First-principles data

Ag₄AuBi [C2, No. 5] by PET-OMat-S (machine-learned potential) -> volume 20.0 A^3/atom
CdSnTe₂(112̄0) surface [R3̄m, No. 166], 6.5-Å-thick slab by WC -> vacuum work function 4.51 eV
scheelite-type strontium molybdate, neutral strontium monovacancy, supercell size: 24 atoms by DFT (r2SCAN) -> M_tot per cell 2 μB, largest local spin magnetic moment μ_spin 0.512 μB
Ga₂N₃Sc [P6₃mc, No. 186], neutral gallium monovacancy (site 1 of 2), 48-atom cell, μ_i = μ_i(pure element) by SevenNet-0 (machine-learned potential) -> E_form 6.22 eV
F₂HK₉Te₃ [P3̄m1, No. 164] by DFT (PBE) (remark: doubtful: it includes the strain energy of another functional's geometry) -> formation energy -1.37 eV per atom
wurtzite ZnSe [P63mc], (10-10) surface, 10.3 Å film by DFT (PBEsol) -> E_vac − E_VBM 5.66 eV; vs experimental value: ZnSe (F-43m): ionisation energy = 6.82 eV (vacuum-cleaved surface)
As₂OSr₄(100) surface [I4/mmm, No. 139], 7.3-Å-thick slab by PBE+D4 -> calculated energy band gap 0.00 eV
W2RuIrO8 [Cmm2], neutral Ir-on-W antisite (site 2 of 2), 24-atom cell by DFT (PBEsol) (remark: doubtful: the average over energy may be far from the value at the Fermi level itself, and can even change the other way) -> near-Fermi-level density of states (DOS, window half-width ≈ 0.4 eV) 0.304 states/eV per atom
Ru5Ni [Pmn21] by PET-OMat-S (machine-learned potential) -> formation energy 0.07 eV per atom
Mg4S2SeTe [Imma] by DFT (PBEsol) -> cell length a 7.700 angstrom, length of lattice vector b 10.88 angstrom, lattice parameter c 7.703 angstrom
Ge₂N₂O(010) surface [Cc, No. 9], 5.4-Å-thick slab by HSE06@PBE -> electron affinity (EA) 3.90 eV
ordered Ba₀.₅Sr₀.₅TiO₃ [Cm, No. 8] by MACE-MPA-0 (machine-learned potential) -> volume 12.9 A^3/atom
Ta [Im-3m], neutral Ta interstitial, 32-atom cell, from the pure elements by DFT (PBEsol) -> E_form 7.02 eV
Pb2SSe [R-3m], (11-20) surface, 4.3 Å film by hybrid DFT (HSE06) -> E_vac − E_VBM 5.31 eV
CdNaSb(010) surface [Pnma, No. 62], 7.1-Å-thick slab by DFT (r2SCAN) -> surface formation energy 0.44 J/m2
α-molybdenum trioxide [Pnma, No. 62], freestanding sheet, thickness 1 layer by r²SCAN+rVV10 -> electron affinity (EA) 6.75 eV; vs experimental value: MoO3 (Pnma): electron affinity = 6.4 eV
nickel [Fm3̄m, No. 225] by DFT (PBEsol) -> volume 10.4 A^3/atom; vs experimental value: volume = 10.94 Å³/atom (293 K, diffraction)
CdPtY [I4mm, No. 107] by PET-OMat-S (machine-learned potential) -> shear modulus (VRH average) 29.75 GPa, modulus of elasticity (Hill average) 79.86 GPa, second-order elastic constant C11 116.5 GPa, second-order elastic constant C12 78.99 GPa, second-order elastic constant C13 62.37 GPa, second-order elastic constant C33 119.2 GPa
BiGeSbTe₄ [R3m, No. 160] by rev-vdW-DF2 -> cell length a 4.326 angstrom, lattice parameter c 41.17 angstrom, density 6.823 g cm⁻³, avg. NN distance r_NN 3.030 angstrom, average interlayer distance d 13.72 angstrom
Hf2ZrSTeSe4 [Cm] by rev-vdW-DF2 -> formation energy -1.33 eV per atom
ordered In₀.₅Al₀.₅As₀.₅Sb₀.₅(112̄0) surface [R3m, No. 160], 8.7-Å-thick slab by DFT (PBE) -> calculated direct band gap 1.020 eV
beta-tin nitride [P6₃/m, No. 176], neutral lithium interstitial defect, nitrogen-rich, 28 atoms/cell by vdW-DF-C09 (remark: doubtful: it includes the strain energy of another functional's geometry) -> E_form -2.00 eV
Al₂GeI₂Pb [P3m1, No. 156] by PBE+D3 -> B_0 27 GPa
ordered Hg₀.₅Zn₀.₅S₀.₇₅Se₀.₂₅ [P3m1, No. 156] by DFT (PBE) -> cell length a 4.082 angstrom, lattice parameter c 13.47 angstrom, density 6.040 g cm⁻³, avg. NN distance r_NN 2.469 angstrom, shortest nearest-neighbor distance 2.339 angstrom